First-principles data

Formula  Space group  Case  Method  Remark  Result  lab value
HfSe₃ (hafnium triselenide)  P2₁/m, #11  magnesium-for-hafnium substitution, doped with 6.25% magnesium  HSE06  -  theoretical largest E_g near the Fermi energy 0.721 eV  undoped HfSe3 (P21/m): band gap = 1.02 eV
CaMg6VO8  P4/mmm  neutral V-on-Mg antisite (site 2 of 3), 32-atom cell  HSE06  -  theoretical largest E_g near the Fermi energy 2.290 eV; theoretical E_LUMO − E_HOMO 2.290 eV; net magnetic moment of the simulation cell (spin only) 8.999 μ_B; maximum site-projected spin moment 2.638 μ_B  -
InAl3AsSb3  P1  neutral As-on-Al antisite (site 1 of 3), 32-atom cell  HSE06  -  theoretical largest E_g near the Fermi energy 0.542 eV; theoretical E_LUMO − E_HOMO 0.542 eV  -
Cu₂InAlS₂Se₂  C2, #5  arsenic-for-selenium substitution, 1 in every 10 substituted  r²SCAN  -  theoretical largest E_g near the Fermi energy 0.790 eV; theoretical E_LUMO − E_HOMO 0.000 eV  -
In2Al2P3As  Cmm2  -  HSE06  -  theoretical largest E_g near the Fermi energy 1.940 eV; theoretical E_LUMO − E_HOMO 1.940 eV  -
Ag₂HgSiS₃Se  Cm, #8  indium-for-silicon substitution, 1 in every 4 substituted  LAK  -  theoretical largest E_g near the Fermi energy 0.945 eV; theoretical E_LUMO − E_HOMO 0.000 eV  -
EuMoO₄Cl  C2/m, #12  neutral oxygen vacancy defect (site 3 of 3), 28-atom simulation cell  PBEsol  -  theoretical largest E_g near the Fermi energy 0.979 eV; theoretical E_LUMO − E_HOMO 0.000 eV  -
Be₂SeTe  I4̄2d, #122  phosphorus-for-tellurium substitution, 1 in every 16 substituted  LDA  -  theoretical largest E_g near the Fermi energy 2.022 eV; theoretical E_LUMO − E_HOMO 0.000 eV  -
ScZn₃GaO₆  R3m, #160  neutral oxygen vacancy defect (site 1 of 6), 33-atom simulation cell  HSE06  -  theoretical largest E_g near the Fermi energy 2.954 eV; theoretical E_LUMO − E_HOMO 2.954 eV  -
GaAs (gallium monoarsenide)  -  antimony-for-gallium substitution, doped with 3.7% antimony  LMBJ  doubtful  theoretical largest E_g near the Fermi energy 0.590 eV  undoped GaAs (zincblende, F-43m): band gap = 1.4 eV
chalcopyrite magnesium silicon diphosphide  I4̄2d, #122  lead-for-silicon substitution, 1 in every 10 substituted  M06-2X  -  theoretical largest E_g near the Fermi energy 4.012 eV; theoretical E_LUMO − E_HOMO 4.012 eV  undoped MgSiP2 (chalcopyrite, I-42d): band gap = 2.03 eV
ZnInNO  Pca21  neutral In vacancy, 32-atom cell  HSE06  -  theoretical largest E_g near the Fermi energy 1.540 eV; theoretical E_LUMO − E_HOMO 1.540 eV; net magnetic moment of the simulation cell (spin only) 3 μ_B; maximum site-projected spin moment 0.720 μ_B  -